{"formula": "LaY", "sg": "R3m", "xc": "PBE", "unit-cell edge length a [Å]": 3.688, "lattice constant c [Å]": 53.19, "density [g cm⁻³]": 5.433, "average nearest-neighbor distance [Å]": 3.601, "smallest interatomic separation [Å]": 3.540}
{"formula": "AgMgSb", "sg": "I-4m2", "case": "biaxially strained by +1.2% in the (001) plane", "xc": "PBE+D3(BJ)", "D(E) averaged from about 0.4 eV below to about 0.4 eV above EF [states/eV per atom]": 0.165}
{"formula": "tetragonal chalcocite (Cu2S)", "case": "(001) surface plane, slab thickness = 5.2 Å", "xc": "r2SCAN", "average nearest-neighbor distance [Å]": 2.174, "film thickness t from the outermost nuclear positions [Å]": 3.804, "smallest interatomic separation [Å]": 2.112}
{"formula": "Ca2Cu6P5", "sg": "Fmmm", "case": "Cd substituting for Ca, 1 in 4", "xc": "PBEsol", "remark": "doubtful: it relaxed to a cell whose proportions differ from the given one's by over 8%", "substitution energy [eV]": 3.4}
{"formula": "I6PbSrTl2", "sg": "C2/m", "xc": "r2SCAN", "density [g cm⁻³]": 5.657, "average nearest-neighbor distance [Å]": 3.296, "unit-cell edge length a [Å]": 15.35, "length of lattice vector b [Å]": 4.701, "lattice constant c [Å]": 11.92, "β (conventional cell) [°]": 90.40}
{"formula": "alpha-quartz GeO2", "sg": "P3_221", "case": "(0001) surface plane, slab thickness = 11.4 Å", "xc": "PBE", "remark": "doubtful: it includes the strain energy of another functional's geometry", "E_surf [J m⁻²]": 0.6}
{"formula": "hexagonal MoTe2", "case": "2D sheet, 1L", "xc": "LDA", "computed lowest direct band-gap energy E_dir [eV]": 1.161, "lab value": "bulk MoTe2 (P63/mmc): smallest direct gap 1.03 eV (room-temperature photoluminescence)"}
{"formula": "B1 CaSe", "xc": "PBEsol", "unit-cell edge length a [Å]": 5.876, "density [g cm⁻³]": 3.898, "average nearest-neighbor distance [Å]": 2.938, "mean separation ⟨d⟩ between selenium and its 6 closest neighbors [Å]": 2.938, "lab value": "a = 5.92 Å (cF8), density 3.77 g/cm³ (B1)"}
{"formula": "BiSb3Se4Te2", "sg": "Pm", "case": "2D sheet, 1L", "xc": "SCAN", "EA [eV]": 4.8}
{"formula": "Ba2SrSi6", "sg": "C2/m", "xc": "MACE-MPA-0 (machine-learned potential)", "isotropic shear modulus μ (Hill approximation) [GPa]": 30.24, "isotropic Young's modulus in the Voigt–Reuss–Hill (VRH) scheme [GPa]": 76.67, "Voigt-Reuss-Hill Poisson ratio ν_VRH": 0.268, "longitudinal wave speed cL in a polycrystal [km s⁻¹]": 4.918, "polycrystalline shear wave velocity [km s⁻¹]": 2.770, "Debye temperature ΘD from the average sound velocity [K]": 314.4}
{"formula": "Bi4CdO12Zn", "sg": "Pm", "xc": "SCAN", "remark": "doubtful: the gap is so narrow that the bands may be inverted", "conduction-band effective mass [m_e]": 0.35}
{"formula": "Li2N2Sn", "sg": "P-3m1", "case": "(10-11) surface plane, slab thickness = 7.6 Å", "xc": "PBEsol", "remark": "doubtful: it includes the strain energy of another functional's geometry", "E_surf [J m⁻²]": 0.9}